{"formula": "Zr3O", "sg": "R-3c", "case": "+2.25% uniaxial strain along [11-20]", "xc": "HSE06", "calculated energy band gap [eV]": 0.00}
{"formula": "Ca7Bi3O2", "sg": "I4/mmm", "xc": "r2SCAN", "remark": "without LO-TO splitting", "top zone-centre optical mode [1/cm]": 324}
{"formula": "La4Pd5In intermetallic", "sg": "P4/mmm, no. 123", "xc": "PBEsol", "ΔHf [eV per atom]": -0.65}
{"formula": "Tl2O (thallium oxide)", "sg": "R-3m, no. 166", "case": "uniaxial [11-20] strain of +0.75%", "observed": "unstrained Tl2O (R-3m): volume = 22.51 Å³/atom (diffraction)", "xc": "PET-MAD-S 1.6+D3(BJ) (machine-learned potential)", "atomic volume [Å³/atom]": 23.0}
{"formula": "CuFe2Se4", "sg": "C2/m", "xc": "LDA", "remark": "doubtful: the result may owe much to the strain of another method's geometry", "magnetic moment [μB/atom]": 0.44}
{"formula": "Mg2Zr4CN", "sg": "P-3m1, no. 164", "xc": "r2SCAN", "atomic volume [Å³/atom]": 18.6}
{"formula": "SrSc2HfO6", "sg": "P4/mmm", "xc": "revTPSS", "calculated minimum direct energy gap [eV]": 1.707}
{"formula": "Rb2Se5 (rubidium selenide)", "sg": "C2/m, no. 12", "case": "at the lattice parameters of K2Se5", "xc": "r²SCAN+D3(BJ)", "calculated minimum direct energy gap [eV]": 1.296}
{"formula": "Al8N3As4Sb", "sg": "P3m1", "xc": "MACE-MPA-0 (machine-learned potential)", "remark": "doubtful: it relaxed to a cell whose proportions differ from the given one's by over 8%; without LO-TO splitting", "top zone-centre optical mode [1/cm]": 654}
{"formula": "MnCo3Pd intermetallic", "sg": "Imm2, no. 44", "xc": "MACE-MPA-0 (machine-learned potential)", "bulk modulus [GPa]": 125}
{"formula": "AgScInAl intermetallic", "sg": "Pmmm, no. 47", "case": "at the lattice parameters of MgScInAl", "xc": "SCAN+rVV10", "electronic density of states near the Fermi level (within about 0.2 eV) [states/eV per atom]": 0.523, "average Fermi velocity [10⁵ m/s]": 6.449}
{"formula": "W2CoNiAl4 intermetallic", "sg": "P4/mmm, no. 123", "xc": "MACE-MPA-0 (machine-learned potential)", "bulk modulus [GPa]": 193}